DFT results

We ran PET-MAD-S 1.6 (machine-learned potential) on ordered In₀.₅Ga₀.₅Bi [R3m, rhombohedral] (+1.6% isotropic strain within the (0001) plane) and found that its atomic volume is 36.1 Å^3/atom. When iron selenide [Cmme, orthorhombic] (4 GPa) is calculated with LDA, the atomic volume is 16.2 Å^3/atom. When FeSe (P4/nmm) at ambient pressure is measured, the volume is 19.66 Å³/atom (295 K, diffraction). When body-centered tetragonal carbon is calculated with GGA-PBEsol (remark: without LO-TO splitting), the highest optical phonon frequency at Γ is 1326 cm^-1. In experiments on C (diamond, Fd-3m), the highest zone-centre phonon is 1332 cm⁻¹ (single crystal, T2g, Raman). We ran vdW-DF-cx on LiTi₃Se₆ [P3̄m1, trigonal] and found that its calculated band-gap energy is 0.00 eV. When GeSi₄C₄Sn [P3m1, trigonal] is calculated with PET-OMat-S (machine-learned potential), the B_0 is 141 GPa. We ran GGA-PBEsol on TiSiO4 [F-43m] (started as F-43m) and found that its wavenumber of the lowest-lying optical phonon at the Brillouin zone centre (negative if imaginary) is 17.79 cm^-1, its relative permittivity ε_r (electronic contribution, averaged over directions) is 2.597, its directionally averaged long-wavelength refractive index is 1.612 and its birefringence n_∥ − n_⊥ relative to the optic axis is 0.000. When MgAl₄ [I4/mmm, tetragonal] is calculated with GGA-PBE (remark: doubtful), the density of states within about 0.2 eV of the Fermi energy is 0.391 states/eV per atom. When VPtS₄ [P2/m, monoclinic] (1 GPa) is calculated with GGA-PBE, the calculated band-gap energy is 0.00 eV. When CuAu-ordered GaAs₀.₅Sb₀.₅ is calculated with GGA-PBE, the a is 4.236 Å, the lattice parameter c is 5.987 Å, the theoretical density is 5.196 g/cm3, the average nearest-neighbour interatomic distance is 2.565 Å, the minimum first-shell coordination distance d_min of Sb is 2.653 Å and the first-shell Sb bond distance (max.) is 2.653 Å. We ran GGA-PBE on MgYGaSnN₄ [Pm, monoclinic] (remark: doubtful: it includes the strain energy of another functional's geometry) and found that its E_f is -0.55 eV/atom. We ran GGA-PBE on hcp Ni [P63/mmc] (remark: doubtful) and found that its mean Fermi speed is 1.905 10⁵ m/s. We ran MACE-MPA-0 (machine-learned potential) on Pd₃In₅Al [P3m1, trigonal] (remark: without LO-TO splitting) and found that its highest optical phonon frequency at Γ is 189 cm^-1. When clinopyroxene magnesium metagermanate [C2/c, monoclinic] (+1.2% [001] uniaxial strain) is calculated with rigid-ion Morse (force field), the ΔE vs. the undeformed cell is -0.383 meV/atom and the uniaxial stress (tension positive) is -1.747 GPa. When PZT 50/50 [Imm2, orthorhombic] is calculated with SevenNet-l3i5+D3(BJ) (machine-learned potential), the atomic volume is 13.7 Å^3/atom. When WTeMo₂O₁₂ [I4mm, tetragonal] is calculated with GGA-PBE (remark: doubtful), the harmonic mean of the directional hole effective masses is 1.585 m0. We ran GGA-PBEsol on Mn3IrN [P-4m2] (remark: doubtful: it includes the strain energy of another functional's geometry) and found that its E_f is -0.35 eV/atom. When half-Heusler ZrCoBi (-1.5% [110] uniaxial strain) is calculated with r²SCAN, the ΔE vs. the undeformed cell is 2.312 meV/atom and the uniaxial stress (tension positive) is -2.467 GPa. We ran LDA on RbAu₅ [P6/mmm, hexagonal] (at the lattice parameters of BaAu₅) and found that its wavenumber of the lowest-lying optical phonon at the Brillouin zone centre (negative if imaginary) is 57.96 cm^-1. When K2AgBi [Cmcm] is calculated with HSE06@PBE, the calculated band-gap energy is 1.18 eV. We ran SevenNet-0 (machine-learned potential) on NbIrCoAl [P4mm, tetragonal] and found that its B_0 is 287 GPa. We ran GGA-PBEsol on Cs2Pb2F3Br3 [Pmm2] and found that its E_f is -1.89 eV/atom. We ran LDA on ordered CsCl₀.₅Br₀.₅ [P4/mmm, tetragonal] (+2.4% isotropic strain within the (001) plane) (remark: without LO-TO splitting) and found that its highest optical phonon frequency at Γ is 130 cm^-1. We ran PET-OMAD-S (machine-learned potential) on SnSi₆C₃ [Cm, monoclinic] (remark: without LO-TO splitting) and found that its highest optical phonon frequency at Γ is 914 cm^-1. We ran HSE06@PBE on a sheet of aluminum monoselenide and found that its calculated band-gap energy is 2.32 eV.